crystal, symmetry, case, theory, remark, result, experiment
Mo4RuNb2, No. 160, -, HSEsol, -, mean density of states in a window of roughly ±0.2 eV centred on EF 0.472 states/eV per atom, -
Ga3La2Ca, No. 123, "+2.4% uniaxial strain along [001], other dimensions held", BEEF-vdW, -, mean density of states in a window of roughly ±0.2 eV centred on EF 0.834 states/eV per atom; E_strained − E_unstrained 2.284 meV atom⁻¹; uniaxial stress (tension positive) 1.325 GPa, -
HfNi, No. 11, -, PBEsol, -, mean density of states in a window of roughly ±0.2 eV centred on EF 0.629 states/eV per atom; average electron speed at the Fermi level 3.111 10⁵ m/s, -
Pb2Si3C3, No. 6, -, r2SCAN, -, mean density of states in a window of roughly ±0.2 eV centred on EF 0.274 states/eV per atom, -
Zr2Si2TeSe, No. 99, "+2% biaxial strain in the (110) plane, other dimensions held", r2SCAN, -, mean density of states in a window of roughly ±0.2 eV centred on EF 0.159 states/eV per atom; E_strained − E_unstrained 7.489 meV atom⁻¹; mean in-plane normal stress in the tension-positive convention 2.642 GPa, -
CdYLa2, No. 123, -, HSE12+SOC, doubtful, mean density of states in a window of roughly ±0.2 eV centred on EF 1.033 states/eV per atom, -
AuTa, No. 63, on the lattice of TaPt, PBEsol, -, mean density of states in a window of roughly ±0.2 eV centred on EF 0.849 states/eV per atom; average electron speed at the Fermi level 3.802 10⁵ m/s, -
beta-gold monoselenide, -, +1.5% uniaxial strain along [001], r2SCAN-L, -, mean density of states in a window of roughly ±0.2 eV centred on EF 0.064 states/eV per atom, -
Fe2O3 (diiron trioxide), No. 167, -, r2SCAN, "doubtful: the run may have ended in a false, metastable or unconverged electronic or spin state", mean density of states in a window of roughly ±0.2 eV centred on EF 0.184 states/eV per atom; spin polarization near EF -100 %; maximum local spin moment 0.919 μ_B, "ordered moment = 4.22 μB (powder, for Fe, neutron diffraction)"
Co2IrZn, P4/mmm, -, r2SCAN, -, mean density of states in a window of roughly ±0.2 eV centred on EF 0.735 states/eV per atom; average electron speed at the Fermi level 3.804 10⁵ m/s; spin polarization near EF -74.00 %; maximum local spin moment 2.120 μ_B, -
MoW4, No. 69, +2.4% uniaxial strain along [010], PBEsol, -, mean density of states in a window of roughly ±0.2 eV centred on EF 0.506 states/eV per atom; E_strained − E_unstrained 10.11 meV atom⁻¹; uniaxial stress (tension positive) 8.753 GPa, -
VSi2 (vanadium disilicide), No. 70, -, HSE06, -, mean density of states in a window of roughly ±0.2 eV centred on EF 0.270 states/eV per atom, -
Au2Mg2Ba, No. 139, -, rSCAN, -, mean density of states in a window of roughly ±0.2 eV centred on EF 0.439 states/eV per atom, -
InAgSr, No. 12, -, AM05, -, mean density of states in a window of roughly ±0.2 eV centred on EF 0.573 states/eV per atom, -
L10 FeNi, No. 123, -, PBEsol, -, mean density of states in a window of roughly ±0.2 eV centred on EF 0.631 states/eV per atom; average electron speed at the Fermi level 4.507 10⁵ m/s; spin polarization near EF -31.57 %; maximum local spin moment 2.598 μ_B, "FeNi (alloy, Fm-3m): ordered moment = 2.6 μB (for Fe, neutron diffuse scattering)"
GaAl2Zr, No. 139, -, MS1, -, mean density of states in a window of roughly ±0.2 eV centred on EF 0.302 states/eV per atom; average electron speed at the Fermi level 6.967 10⁵ m/s, -
MgPtV6, No. 200, -, WC, -, mean density of states in a window of roughly ±0.2 eV centred on EF 1.300 states/eV per atom, -
ZrSc4Mg, No. 123, -, optB88-vdW, -, mean density of states in a window of roughly ±0.2 eV centred on EF 1.512 states/eV per atom, -
La2Mg3Ba, No. 123, -, PBEsol, -, mean density of states in a window of roughly ±0.2 eV centred on EF 0.926 states/eV per atom, -
Ir2MoTa, No. 119, on the lattice of TaFeIr2, HSE12s, -, mean density of states in a window of roughly ±0.2 eV centred on EF 0.627 states/eV per atom; average electron speed at the Fermi level 4.340 10⁵ m/s, -
Zr2SSeTe2, No. 156, -1% uniaxial strain along [11-20], vdW-DF3-opt2, -, mean density of states in a window of roughly ±0.2 eV centred on EF 0.271 states/eV per atom; E_strained − E_unstrained 0.728 meV atom⁻¹; uniaxial stress (tension positive) -0.771 GPa, -
FeB-type TiSi, Pnma, "+1% biaxial strain in the (001) plane, other dimensions held", r2SCAN, -, mean density of states in a window of roughly ±0.2 eV centred on EF 0.280 states/eV per atom; E_strained − E_unstrained 3.331 meV atom⁻¹; mean in-plane normal stress in the tension-positive convention 3.559 GPa, -
SnCuAgSc, No. 216, -, PBEsol, -, mean density of states in a window of roughly ±0.2 eV centred on EF 0.321 states/eV per atom; average electron speed at the Fermi level 7.533 10⁵ m/s; modulus of rigidity (Hill average) 26.46 GPa; isotropic Young's modulus in the Voigt–Reuss–Hill (VRH) scheme 73.17 GPa; second-order elastic constant C11 115.4 GPa; second-order elastic constant C12 98.16 GPa, -
SnIrSr2N2, No. 47, -, r2SCAN, -, mean density of states in a window of roughly ±0.2 eV centred on EF 0.240 states/eV per atom; directionally averaged bare plasma frequency 4.367 eV; directionally averaged resistivity–mean free path product 20.85 10⁻¹⁶ Ω m², -